First-principles data

crystal	symmetry	case	functional	remark	result	observed
Ag1 F6 Na1 Pt1	P312	-	PET-MAD-S 1.6+D3(BJ) (machine-learned potential)	-	cell volume per atom 14.7 A^3/atom	-
Al2 Na2 O1 Se3	C2	-	HSE06	-	theoretical band gap 3.15 eV	-
Cu1 Li1 Mg1 Sn1	F-43m	-	PBEsol	-	cell volume per atom 16.3 A^3/atom	-
Al3 Cu1 Y2	Cm	-	MACE-MPA-0 (machine-learned potential)	-	bulk elastic modulus 71 GPa	-
Al1 Ga1 Y1	P-6m2	keeping the YAlSi lattice	LDA (VWN)	-	theoretical band gap 0.00 eV	-
ordered Cd0.25Hg0.25Zn0.5S	Cm	-	HSE06	-	smallest first-neighbour distance of mercury 2.536 Å; longest Hg–neighbour distance in the first coordination sphere 2.547 Å	-
MgTi2O4 spinel	Fd-3m	under biaxial strain of +3% in the (110) plane, other dimensions fixed	PBEsol	without LO-TO splitting	ω_max(Γ) 594 cm-1	-
La3 Sn1	Pm-3m	-	PET-OMAD-S (machine-learned potential)	-	cell volume per atom 30.2 A^3/atom	volume = 33.65 Å³/atom (diffraction)
Bi1 Sc1 Se3	P21/m	-	PBEsol	-	cell volume per atom 27.1 A^3/atom	-
Pd2 Zn1 Zr1	P63/mmc	-	PET-OMAD-S (machine-learned potential)	-	formation energy from the elements -0.67 eV per atom	-
Ag1 Au1 Hf1 Zn1	F-43m	-	RPA@r2SCAN	-	formation energy from the elements -0.23 eV per atom	-
Ra3SrS4	Cmmm	-	PET-MAD-S 1.6 (machine-learned potential)	-	cell volume per atom 33.7 A^3/atom	-
Cd5HgZn2S8	P3m1	-	PET-OMAD-S (machine-learned potential)	-	G_VRH 18.54 GPa; VRH Young's modulus 50.61 GPa; single-crystal elastic constant C11 84.78 GPa; single-crystal elastic constant C12 50.75 GPa; single-crystal elastic constant C13 45.90 GPa; single-crystal elastic constant C33 109.1 GPa	-
La2PtCuGe2	P-6m2	-	PBEsol	without LO-TO splitting	ω_max(Γ) 231 cm-1	-
RbMg4P2Bi	R-3m	-	optB86b-vdW	-	hole conductivity effective mass (directional harmonic mean) 0.201 m0	-
Mo7 Nb1 Ta4	I4/mmm	-	PBEsol	-	aggregate shear-wave velocity VS 2.826 km s⁻¹; Debye characteristic temperature from elastic data 372.9 K	-
Ag1 Fr1 O2	Cmcm	-	r2SCAN	-	total (electronic + ionic) dielectric constant 7.1	-
rock-salt ZnO	Fm-3m	-	r2SCAN+rVV10	-	theoretical band gap 1.38 eV	ZnO (P63mc): band gap = 3.44 eV (0 K, direct)
Ag9 Li1	P4/mmm	keeping the Ag9Cu lattice	PBEsol	doubtful	density of states N(E) averaged over approximately EF ± 0.2 eV 0.254 states/eV per atom	-
uzonite (tetraarsenic pentasulfide)	-	at 2 gigapascals	rVV10	-	theoretical minimum direct band gap 1.502 eV	-
Mo3 Pt2 Ta3	R32	-	PBEsol	without LO-TO splitting	ω_max(Γ) 271 cm-1	-
Ga3 Ge1 Ir4	P4/mmm	-	r2SCAN	doubtful: the cell is unstable against strain in DFT	single-crystal elastic constant C11 132.9 GPa; single-crystal elastic constant C12 400.0 GPa; single-crystal elastic constant C13 185.1 GPa; single-crystal elastic constant C33 356.4 GPa; single-crystal elastic constant C44 62.31 GPa	-
Au1 Cu2 Zn5	I4/mmm	-	MACE-MPA-0 (machine-learned potential)	-	cell volume per atom 14.2 A^3/atom	-
Cu1 Nb11	Immm	-	PBEsol	-	density of states N(E) averaged over approximately EF ± 0.4 eV 1.110 states/eV per atom; G_VRH 34.03 GPa; VRH Young's modulus 96.00 GPa; VRH Poisson's ratio 0.411; longitudinal wave speed cL in a polycrystal 5.049 km s⁻¹; aggregate shear-wave velocity VS 1.966 km s⁻¹	-